formula, space group, system, method, remark, result, measured
C4Mo2TaW, "P3m1, trigonal", (0001) plane strained biaxially by +2%, GGA-PBEsol, -, volume per atom 10.8 Å3/atom, -
La4PSnTe2, "P2/m, monoclinic", -, LDA, doubtful: it includes the strain energy of another functional's geometry, enthalpy of formation -1.41 eV/atom, -
zinc-blende ZnTe, -, +1.2% [110]/[001] shear strain, r²SCAN+SOC, -, calculated bandgap energy 1.42 eV, unstrained ZnTe (F-43m): band gap = 2.26 eV (298 K)
HfMg3Pd6Ti2, "Cmmm, orthorhombic", -, AM05, doubtful: it includes the strain energy of another functional's geometry, enthalpy of formation -0.63 eV/atom, -
GeNi9Sb2, "P4/mmm, tetragonal", under uniaxial strain of -2% in the [001] direction, PET-OMat-S (machine-learned potential), -, volume per atom 12.3 Å3/atom, -
MnPt2Sn, Fm-3m, -, LDA, -, volume per atom 15.6 Å3/atom, -
BaO12Sn4SrTi2, "I4mm, tetragonal", (001) plane strained biaxially by -1%, GGA-PBEsol, -, volume per atom 13.1 Å3/atom, -
gamma-lead tetragermanate, -, under uniaxial strain of +3.6% in the [100] direction, PET-MAD-S 1.6 (machine-learned potential), -, volume per atom 13.0 Å3/atom, unstrained PbGe4O9 (C2): volume = 12.59 Å³/atom (diffraction)